Simulation summary

Compound, Symmetry, Case, Theory, Remark, Result, expt.
MgGa2SnO6 (magnesium gallium tin oxide), P-3m1, -, rev-vdW-DF2, -, formation energy -2.06 eV per atom, -
Na2SnF6 (sodium tin fluoride), P-31m, -, GGA-PBEsol, -, computed smallest direct gap 5.197 eV, -
Co5Si, Cmmm, no spin, r²SCAN, -, computed band gap 0.00 eV, -
C1 Cl2 La2, P-3m1, lattice parameters set to Gd2CCl2 values, r2SCAN+SOC, -, computed band gap 0.33 eV, -
Hg3 Mg3 S4 Se2, P3m1, -, GGA-PBEsol, without LO-TO splitting, highest zone-center phonon frequency 353 cm⁻¹, -
Hf2NiSi2 (hafnium nickel silicide), C2/m, -, GGA-PBEsol, without LO-TO splitting, highest zone-center phonon frequency 433 cm⁻¹, -
PbCu3InS4 (lead copper indium sulfide), Ama2, -, PET-OMat-S (machine-learned potential), -, lowest optical phonon at the zone centre (negative if imaginary) -35.04 cm⁻¹, -
Cd2Ru3O8 (cadmium ruthenium oxide), C2/m, -, DFT-LDA, -, density of states within about 0.4 eV of the Fermi level 0.595 states/eV per atom; spin polarisation near the Fermi level -17.79 %; largest spin moment on one atom 0.892 μB, -
beta-BeO, -, "ε_[100] = -1%, uniaxial", GGA-PBEsol, -, mean electron effective mass 0.58 electron masses, -
C1 In2 S1, I-42d, -, TASK, -, hole mass (harmonic mean over directions) 0.288 m_e; median energy of the optical transitions 6.064 eV, -
LaInCl6 (lanthanum indium chloride), C2/c, -, rev-vdW-DF2, -, formation energy -1.86 eV per atom, -
intermetallic MgCd3Nb4Bi4, Amm2, -, PET-OMat-S (machine-learned potential), -, formation energy 0.09 eV per atom, -
MnTiVO4 (manganese titanium vanadium oxide), Cm, -, HSE, -, largest spin moment on one atom 4.472 μB, -
Ba1 Ca3 Ge4 O12, Pm, -1.2% biaxial strain parallel to (100), LC-ωPBE, -, computed band gap 8.76 eV, -
S3 Se3 Sn1 Zr2, P3m1, -, HSE12s, -, computed band gap 0.86 eV, -
Mg2 S1 Te3 Zn2, R3m, -, WC, -, volume 28.0 Å³ per atom, -
Cu2 Mn1 S3 Se1 Si1, Cm, lattice parameters set to Cu2CdSiS3Se values, PBEsol0, -, largest spin moment on one atom 4.487 μB, -
Ca2TaIr4Si3 (calcium tantalum iridium silicide), P-4m2, -, MS2, -, density of states within about 0.2 eV of the Fermi level 0.575 states/eV per atom, -
RhSn2, I4/mcm, -2% biaxial strain in the (110) plane, GGA-PBEsol, -, "density of states within about 0.2 eV of the Fermi level 0.377 states/eV per atom; energy relative to the unstrained cell 12.36 meV/atom; mean in-plane stress, positive in tension -5.115 GPa", -
AlSb (aluminum antimonide), Cmcm, -, r²SCAN, doubtful: it relaxed to a cell whose proportions differ from the given one's by over 8%, volume 25.0 Å³ per atom, AlSb (F-43m): volume 28.86 Å³/atom (diffraction)
BaSrCa4P2Bi2, P4mm, P4mm order with 0% unlike pairs, r²SCAN, -, volume 37.0 Å³ per atom, -
intermetallic V2Fe3Sn3, Pmmm, -, GGA-PBEsol, -, density of states within about 0.2 eV of the Fermi level 1.089 states/eV per atom; spin polarisation near the Fermi level -6.76 %; largest spin moment on one atom 2.214 μB, -
Mg2VO3, Immm, -1% uniaxial strain along [010], GGA-PBEsol, doubtful, hole mass (harmonic mean over directions) 1.962 m_e, -
CsHgBr3, Pm-3m, -, optB86b-vdW, -, computed band gap 0.00 eV, "CsHgBr3 (trigonal noncentrosymmetric, P32): band gap 3.0 eV (powder, UV-vis diffuse reflectance)"